SrTiO3 (P4mm), on the lattice of BaTiO3; DFT-PBE (remark: without LO-TO splitting); top zone-centre optical mode 616 cm^-1 [experiment: unstrained SrTiO3 (cubic perovskite, Pm-3m): highest zone-centre phonon = 546.1 cm⁻¹ (single crystal, 300 K, FTIR reflectivity)]
AgAu3InBi (P-6m2); DFT-PBE; density 13.23 g/cm^3; average distance from each atom to its closest neighbor 2.878 Å; a-axis length 5.032 Å; length of lattice vector c 5.851 Å; mean first-shell distance ⟨R⟩ for the Au site 3.067 Å
TiRuHf$_2$O$_8$ (C222); MACE-MPA-0 (machine-learned potential); incompressibility 154 GPa
WMo3Se5Te3 (P3m1), at 2 GPa; HSE06@PBE; calculated bandgap 0.81 eV